Within PBE, ZrTi3Si2Ge2 in Pm (at 4 GPa) is found to have a volume per atom of 16 Å^3/atom.

TiW in P21/m (+1.5% biaxial strain in the (001) plane) was studied in PET-MAD-S 1.6 (machine-learned potential), where its lowest q = 0 optical phonon frequency ν$_{opt}$ (minus sign if imaginary) equals 129.4 cm^-1.

Within PBEsol, Cu$_{2}$Mn$_{2}$AsSb in P4mm (-2.4% uniaxial strain along [001]) (remark: not the ground state) is found to have a net magnetization of 1.2 Bohr magnetons per atom.

Within HSE06, Zn6S5Se in P3m1 is found to have a calculated electronic band gap of 2.8 eV.

Within PBEsol, InAlO$_{3}$ in R3m is found to have a conduction-band effective mass of 0.26 mₑ.

GeSiO$_{4}$ in P-42$_{1}$m was studied in PBE0@PBE, where its calculated electronic band gap equals 5.7 eV.

Within SevenNet-l3i5 (machine-learned potential), In$_{2}$GeSiO$_{7}$ in Cm (+2.4% biaxial strain in the (010) plane) is found to have an E$_{strain}$ of 8.735 meV atom⁻¹ and a ⟨σ$_{∥}$⟩ (tension positive) of 4.578 GPa.

CuNi$_{3}$Zn$_{4}$ in I4/mmm (+1.6% biaxial strain in the (001) plane) was studied in r2SCAN, where its (001) out-of-plane strain equals -2.598 %.

Within PET-OMat-S (machine-learned potential), Ti$_{2}$TaNbCo$_{8}$ in P3m1 is found to have a formation energy from the elements of -0.3 eV/atom.

Within r2SCAN, BaSrHf2O6 in P4/mmm is found to have a volume per atom of 14 Å^3/atom.

Within r2SCAN, SrCa3Zn2P4 in Amm2 (remark: doubtful) is found to have a formation energy from the elements of -1.0 eV/atom.

WZ AlAs was studied in PBE, where its isotropic shear modulus μ (Hill approximation) equals 39.28 GPa, its Hill-averaged Young's modulus equals 98.51 GPa, its C$_{11}$ equals 124.4 GPa, its C$_{12}$ equals 44.19 GPa and its C$_{13}$ equals 30.41 GPa. As measured, AlAs (F-43m) has a shear modulus of 44 GPa and a Young's modulus of 116 GPa.

Within HSE03, ZrTe2 in Pa-3 is found to have a calculated electronic band gap of 0.0 eV.

Within WC, CdZnSc$_{4}$O$_{8}$ in F-43m is found to have a volume per atom of 12 Å^3/atom.

hcp Hf was studied in LDA (remark: doubtful), where its ⟨v$_{F}$⟩ equals 3.367 10⁵ m/s.

CuSnO$_{2}$ in I4mm was studied in PBE, where its formation energy from the elements equals -0.9 eV/atom.

WMoS4 in P-6m2 (at 1 GPa) was studied in PBE+D3(BJ), where its cell parameter a equals 3.142 Å, its lattice parameter c equals 11.95 Å, its density equals 6.634 g/cm³, its average distance from each atom to its closest neighbor equals 2.400 Å, its shortest bond length from W to its first coordination sphere equals 2.404 Å and its maximum distance from W to its first-shell neighbors equals 2.404 Å.

Within LDA, TiNiSi$_{2}$ in P4/mmm (+1.5% biaxial strain in the (001) plane) is found to have a lowest q = 0 optical phonon frequency ν$_{opt}$ (minus sign if imaginary) of 85.30 cm^-1.

Within LAK, Ge2Si3 in C2/m (+2.4% biaxial strain in the (001) plane) is found to have a calculated electronic band gap of 0.7 eV.

InGa$_{3}$Se$_{4}$ in P3m1 (-1% biaxial strain in the (0001) plane) was studied in PBE+D3(BJ), where its lowest q = 0 optical phonon frequency ν$_{opt}$ (minus sign if imaginary) equals 20.33 cm^-1.

Within PET-OMAD-S (machine-learned potential), NbP in I4$_{1}$md (-0.8% biaxial strain in the (001) plane) (remark: without LO-TO splitting) is found to have a highest Γ-point phonon frequency of 380 cm^-1. In the lab, unstrained NbP (I41md) shows a highest zone-centre phonon of 391 cm⁻¹ (single crystal, Raman at room temperature).

Within r2SCAN+D3(BJ)-ATM, LiNbS3 in R3c (-3% biaxial strain in the (0001) plane) is found to have a conduction-band effective mass of 0.86 mₑ.

Within PBEsol, Sr$_{2}$TiMnO$_{6}$ in P4/mmm (at 8 GPa) (remark: not the ground state) is found to have a volume per atom of 11 Å^3/atom.

A freestanding sheet of BiSb$_{3}$Se$_{6}$ was studied in PBEsol, where its calculated E$_{g}$ (direct) equals 0.887 eV.